Compound	Space group	Case	Functional	Remark	Result	experiment
niobium	-	-	r²SCAN	-	volume per atom 18 Å^3/atom	volume 18.07 Å³/atom (diffraction)
Ge3N4	I-43d	-2.25% biaxial strain in the (110) plane	GGA-PBE	doubtful	hole effective mass mh* harmonically averaged over directions 1.843 m₀; strain-induced change in total energy 14.93 meV/atom	-